When BaGa2GeO6 (space group R-3, #148) (R-3 chemical order, 33% hetero-pairs) is calculated with PBEsol, the volume is 14.3 Å^3/atom. We ran rVV10 on C26H18N4Ni (space group Cmc21) (remark: doubtful) and found that its directional harmonic mean hole mass ⟨1/mh*⟩⁻¹ is 5.481 m_0. We ran TM on the Au-Ag compound Au5Ag (space group P-62m, #189) and found that its volume is 17.1 Å^3/atom. When Cu2B2SSe3 (space group Pc, #7) is calculated with r2SCAN, the volume is 16.1 Å^3/atom. We ran BLYP on the barium scandium cobalt oxide BaScCoO6 (space group P312, #149) (in the unit cell of BaScIrO6) and found that its net magnetic moment μ is 0.44 μB/atom. We ran HSE06+D3(BJ) on the hafnium zirconium niobium sulfide Hf2Zr2NbS10 (space group P3m1, #156) (at p = 1.5 GPa) and found that its calculated band-gap energy is 0.00 eV. We ran OFR2 on the Ru-Cu-Al compound RuCu3Al5 (space group I-4m2, #119) and found that its DOS near EF (about ±0.2 eV) is 0.466 states/eV per atom. We ran PBEsol on Ba2SeH2 (space group I4/mmm, #139) (+1.6% [100] uniaxial strain) and found that its calculated minimum direct band gap is 2.002 eV. When the strontium aluminum sulfide SrAl2S4 (space group I422, #97) is calculated with PBEsol (remark: without LO-TO splitting), the highest-frequency Γ mode without LO–TO splitting is 506 cm-1. We ran PBEsol on Sb2GaPAs2 (space group Imm2, #44) and found that its density ρ is 5.609 g cm⁻³, its mean distance to the closest neighbouring atom is 2.495 Å, its lattice parameter along the a axis is 3.962 Å, its lattice parameter b is 16.12 Å, its cell parameter along the c axis is 4.581 Å and its average nearest-neighbor distance at the 4-coordinate Sb site is 2.793 Å. When rhombohedral CsPbF3 is calculated with LDA, the volume is 20.3 Å^3/atom. As measured, it has a volume of 21.84 Å³/atom (diffraction). We ran PBEsol on Ag2HgGeSe2Te2 (space group P1, #1) and found that its lattice parameter along the a axis is 6.119 Å, its lattice parameter b is 6.132 Å, its cell parameter along the c axis is 7.381 Å, its density ρ is 6.611 g cm⁻³ and its mean distance to the closest neighbouring atom is 2.546 Å. We ran HSE06 on the Sr-Ca-Au-Pb compound SrCaAu2Pb2 (space group P-3m1, #164) (in the unit cell of SrCaAu2Sn2) and found that its DOS near EF (about ±0.2 eV) is 0.263 states/eV per atom. When Zn5HgSe3Te3 (space group P3m1, #156) (at p = 1.5 GPa) is calculated with r2SCAN, the photon energy at which the absorption coefficient reaches 10 μm⁻¹ is 2.880 eV, the optical reflectivity at a wavelength of 589 nm is 24.96 %, the index of refraction at 589 nm is 2.980, the imaginary part of the refractive index at 589 nm is 0.210, the index of refraction at 193 nm is 1.960 and the imaginary part of the refractive index at 193 nm is 2.256. When Al2PSb (space group I-42d) (-0.8% uniaxial strain along [100]) is calculated with GLLB-SC, the directional harmonic mean hole mass ⟨1/mh*⟩⁻¹ is 0.411 m_0. We ran PET-OMat-S (machine-learned potential) on the strontium niobium iron sulfide Sr3NbFe2S9 (space group P-3m1, #164) and found that its volume is 21.2 Å^3/atom. We ran optB86b-vdW+SOC on the V-Ru compound V7Ru (space group I4/mmm, #139) and found that its DOS near EF (about ±0.2 eV) is 1.119 states/eV per atom. When YPdAl5 (space group P4/mmm) (-1% uniaxial strain along [100]) is calculated with PBEsol, the volume is 17.9 Å^3/atom. When D022 VAl3 (space group I4/mmm) is calculated with r2SCAN, the lattice parameter along the a axis is 3.742 Å, the cell parameter along the c axis is 8.236 Å, the density ρ is 3.798 g cm⁻³, the mean distance to the closest neighbouring atom is 2.646 Å, the shortest center-to-vertex distance in the Al coordination polyhedron is 2.646 Å and the longest Al–neighbour distance in the first coordination sphere is 2.782 Å. Measurements on VAl3 (I4/mmm) find a = 3.78, c = 8.321 Å (diffraction). We ran PET-MAD-S 1.6+D3(BJ) (machine-learned potential) on Hf3Pt2S7Se3 (space group P3m1, #156) and found that its B0 is 41 GPa. We ran HISS on the W-Co-Al compound W4CoAl3 (space group Cm, #8) and found that its calculated band-gap energy is 0.00 eV. We ran r2SCAN on the platinum zinc antimonide Pt6ZnSb (space group P4/mmm, #123) (+1.2% equibiaxial strain in (001)) and found that its volume is 15.8 Å^3/atom. We ran MS-B86bl on YHBrI (space group P-3m1, #164) and found that its directional harmonic mean hole mass ⟨1/mh*⟩⁻¹ is 1.056 m_0. We ran r2SCAN+rVV10 on GeSb4S7 (space group P-3m1, #164) and found that its calculated band-gap energy is 0.55 eV. When Al2B2PAs3 (space group Cm, #8) is calculated with PET-OMat-S (machine-learned potential), the Debye temperature derived from elastic moduli is 481.1 K. We ran PBEsol on the lead chromium fluoride PbCrF4 (space group C2/m, #12) and found that its E_form is -2.25 eV per atom. When PdS6Br2 (space group P-1, #2) (+1% [001] uniaxial strain) is calculated with LDA, the CBM effective mass is 1.07 m_0. We ran PBEsol on MgSbF5 (space group Immm) and found that its volume is 14.8 Å^3/atom. We ran N12 on the Co-Cu-Ag compound CoCuAg (space group I4mm, #107) (at p = 8 GPa) and found that its DOS near EF (about ±0.2 eV) is 0.998 states/eV per atom, its mean Fermi velocity ⟨vF⟩ is 2.896 10⁵ m/s, its degree of spin polarisation around EF is -71.85 % and its largest atomic spin magnetic moment is 1.473 μ_B. We ran r2SCAN+rVV10 on rock-salt GaN (space group Fm-3m, #225) ((110)-plane biaxial strain: +1.5%, cell clamped out of plane) and found that its total energy per atom referenced to zero strain is 7.954 meV atom⁻¹ and its average in-plane stress (tensile positive) is 8.811 GPa. We ran r2SCAN on C40 CrSi2 (space group P6_222, #180) (+1.5% equibiaxial strain in (0001)) and found that its total energy per atom referenced to zero strain is 7.277 meV atom⁻¹ and its average in-plane stress (tensile positive) is 6.493 GPa. We ran HSE06+D3 on C6H10N4O (space group P-1) and found that its calculated band-gap energy is 5.11 eV.